orthorhombic In3GaSbAs3 [Pmm2, no. 25], Te incorporated on the As sublattice (Te_As) (site 2 of 3), biaxial ε∥ = +1% on (001) ≡ {001}_tet, 16.7% Te; DFT-PBEsol; a-axis lattice constant: 4.340 Å; lattice parameter b: 4.367 Å; lattice parameter c: 12.39 Å; avg. dopant–NN distance (4 neighbors): 2.812 Å; change in cell volume per atom: 2.976 %
trigonal InGa3S4 [P3m1, no. 156], Sn incorporated on the Ga sublattice (Sn_Ga) (site 1 of 3), 1 out of 12; PBE+D3(BJ); a-axis lattice constant: 3.698 Å; lattice parameter c: 15.68 Å; avg. dopant–NN distance (4 neighbors): 2.601 Å; change in cell volume per atom: 1.784 %
MgCdTe2 [P-4m2], Bi substituting for Te, 1 in 16; DFT-PBEsol; a-axis lattice constant: 4.588 Å; lattice parameter c: 6.451 Å; avg. dopant–NN distance (4 neighbors): 2.828 Å; change in cell volume per atom: 0.464 %
GeSi4 [Cm], Al substituting for Si (site 6 of 8), 1 in 24; DFT (r2SCAN); a-axis lattice constant: 12.89 Å; lattice parameter b: 3.883 Å; lattice parameter c: 9.508 Å; avg. dopant–NN distance (4 neighbors): 2.437 Å; change in cell volume per atom: 0.837 %
tetragonal PdNiGe [P4/nmm, no. 129]; DFT-PBEsol; a-axis lattice constant: 3.583 Å; lattice parameter c: 6.209 Å; mass per unit volume: 9.903 g/cm3; mean NN distance: 2.385 Å; minimum distance between any two atoms: 2.353 Å; vs measured: a = 3.595, c = 6.272 Å (PbFCl type, X-ray diffraction), density 9.74 g/cm³ (PbFCl type, X-ray density, X-ray diffraction)
α-MgCl2; r²SCAN+D3(BJ); a-axis lattice constant: 3.608 Å; lattice parameter c: 17.42 Å; mass per unit volume: 2.415 g/cm3; mean NN distance: 2.491 Å; mean layer spacing: 5.805 Å; vs measured: a = 3.632, c = 17.795 Å (chloromagnesite, 298 K, X-ray diffraction), density 2.325 g/cm³ (298 K)
Hf2CN [R-3m], P substituting for C, 1 in 7; DFT-PBEsol; a-axis lattice constant: 3.254 Å; lattice parameter c: 15.90 Å; avg. dopant–NN distance (6 neighbors): 2.434 Å; change in cell volume per atom: 3.071 %
orthorhombic Nb2AsP [Imm2, no. 44]; DFT-PBEsol; a-axis lattice constant: 3.356 Å; lattice parameter b: 3.404 Å; lattice parameter c: 11.45 Å; mass per unit volume: 7.404 g/cm3; mean NN distance: 2.542 Å; minimum distance between any two atoms: 2.515 Å
monoclinic Pt3PdSi4 [Pm, no. 6]; DFT-PBE; a-axis lattice constant: 5.647 Å; lattice parameter b: 3.593 Å; lattice parameter c: 6.031 Å; cell angle beta (conventional cell): 90.10 degrees
low cristobalite (SiO2); DFT-PBEsol; a-axis lattice constant: 5.026 Å; lattice parameter c: 7.003 Å; vs measured: a = 4.98, c = 6.95 Å (α-cristobalite)
orthorhombic Cu6AlSn [Pmm2, no. 25]; DFT-PBEsol; a-axis lattice constant: 4.234 Å; lattice parameter b: 5.311 Å; lattice parameter c: 4.587 Å
Hf3CN2 [C2/c], F substituting for N (site 1 of 2), 1 in 12; DFT (r2SCAN); a-axis lattice constant: 5.619 Å; lattice parameter b: 9.705 Å; lattice parameter c: 5.618 Å; avg. dopant–NN distance (6 neighbors): 2.458 Å; change in cell volume per atom: 1.001 %
CuPt-type Ga2AsSb, Ge incorporated on the As sublattice (Ge_As), 1 out of 7; DFT-PBE; a-axis lattice constant: 4.219 Å; lattice parameter c: 20.88 Å; avg. dopant–NN distance (4 neighbors): 2.493 Å; change in cell volume per atom: -0.146 %
monoclinic KSbS2 [C2/c, no. 15]; DFT-PBEsol; a-axis lattice constant: 8.727 Å; lattice parameter b: 9.000 Å; lattice parameter c: 6.859 Å; mass per unit volume: 3.260 g/cm3; mean NN distance: 2.625 Å; cell angle beta (conventional cell): 121.7 degrees; vs measured: a = 8.75, b = 8.98, c = 6.84 Å (on the paper's own axes), density 3.19 g/cm³ (direct density measurement)
trigonal Hf2TiC3 [P-3m1, no. 164], vanadium incorporated on the Ti sublattice, 1 out of 4; DFT (r2SCAN); a-axis lattice constant: 3.205 Å; lattice parameter c: 7.815 Å; avg. dopant–NN distance (6 neighbors): 2.188 Å; change in cell volume per atom: -1.037 %
monoclinic YScInN3 [P2/m, no. 10]; DFT-PBEsol; a-axis lattice constant: 5.758 Å; lattice parameter b: 3.327 Å; lattice parameter c: 7.963 Å; mass per unit volume: 6.329 g/cm3; mean NN distance: 2.307 Å; cell angle beta (conventional cell): 90.04 degrees
rhombohedral MoCrB4 [R-3m, no. 166], P incorporated on the B sublattice (P_B) (site 4 of 4), doped with 4.17% phosphorus; DFT-PBE; a-axis lattice constant: 3.004 Å; lattice parameter c: 40.38 Å; avg. dopant–NN distance (3 neighbors): 1.861 Å; change in cell volume per atom: 2.726 %
monoclinic Ga3AsP2 [Cc, no. 9]; DFT (r2SCAN); a-axis lattice constant: 6.761 Å; lattice parameter b: 11.71 Å; lattice parameter c: 6.760 Å; mass per unit volume: 4.553 g/cm3; mean NN distance: 2.373 Å; cell angle beta (conventional cell): 109.5 degrees
trigonal InGa3Te2Se2 [P3m1, no. 156]; PBE+D3(BJ); a-axis lattice constant: 3.996 Å; lattice parameter c: 16.38 Å
hexagonal Ba3N [P6_3/mcm, no. 193]; DFT-PBEsol; a-axis lattice constant: 7.553 Å; lattice parameter c: 6.923 Å; vs measured: a = 7.642, c = 7.05 Å (experimental cell)
tetragonal MnFe2Ni9 [P4/mmm, no. 123], Li incorporated on the Ni sublattice (Li_Ni) (site 4 of 4), doped with 5.56% lithium; DFT-PBEsol; a-axis lattice constant: 3.508 Å; lattice parameter c: 10.43 Å; avg. dopant–NN distance (12 neighbors): 2.469 Å; change in cell volume per atom: 0.139 %
orthorhombic Zr2CN [Pmmm, no. 47], +3% biaxial strain in the (100) plane ({110} of the parent cubic lattice); DFT-PBEsol; a-axis lattice constant: 3.212 Å; lattice parameter b: 3.358 Å; lattice parameter c: 4.751 Å
cubic BAl3N4 [P-43m, no. 215]; DFT-PBEsol; a-axis lattice constant: 4.195 Å; mass per unit volume: 3.325 g/cm3; mean NN distance: 1.735 Å; average nearest-neighbor distance around B (CN = 4): 1.649 Å
orthorhombic Ti2TaRu3 [Cmmm, no. 65]; DFT-PBEsol; a-axis lattice constant: 6.153 Å; lattice parameter b: 18.46 Å; lattice parameter c: 3.085 Å; mass per unit volume: 10.99 g/cm3; mean NN distance: 2.659 Å; average nearest-neighbor distance around Ta (CN = 8): 2.679 Å
InGa4AlSb6 [P3m1]; DFT-PBE; a-axis lattice constant: 4.439 Å; lattice parameter c: 21.80 Å
tetragonal BaSrZr2O6 [I-42m, no. 121], N incorporated on the O sublattice (N_O) (site 1 of 2), doped with 8.33% nitrogen; DFT-PBE; a-axis lattice constant: 5.886 Å; lattice parameter c: 8.563 Å; avg. dopant–NN distance (2 neighbors): 2.171 Å; change in cell volume per atom: 0.895 %
monoclinic K2TaNbO6 [C2, no. 5]; DFT-PBEsol; a-axis lattice constant: 7.965 Å; lattice parameter b: 8.027 Å; lattice parameter c: 3.982 Å
rhombohedral GeS [R3m, no. 160]; DFT-PBEsol; a-axis lattice constant: 3.759 Å; lattice parameter c: 9.404 Å
Ta2NbN3 [P3], Mo substituting for Nb (3-fold site), 1 in 6; DFT-PBEsol; a-axis lattice constant: 5.183 Å; lattice parameter c: 5.781 Å; avg. dopant–NN distance (3 neighbors): 2.014 Å; change in cell volume per atom: -0.283 %
monoclinic BiSb3Te6 [Cm, no. 8], Sc incorporated on the Sb sublattice (Sc_Sb) (site 2 of 3), 1 out of 9; PBE+D3(BJ); a-axis lattice constant: 7.423 Å; lattice parameter b: 4.288 Å; lattice parameter c: 20.18 Å; avg. dopant–NN distance (6 neighbors): 2.948 Å; change in cell volume per atom: -0.409 %
aurostibite (AuSb2); DFT (r2SCAN); a-axis lattice constant: 6.730 Å; vs measured: a = 6.64 Å (C2 (pyrite type))
rock-salt LiH; DFT (r2SCAN) (remark: doubtful); a-axis lattice constant: 3.988 Å; mean NN distance: 1.994 Å; minimum distance between any two atoms: 1.994 Å; vs measured: a = 4.071 Å (rock-salt, single crystal, 299 K, deuteride, 7LiD isotopic composition, x-ray diffraction)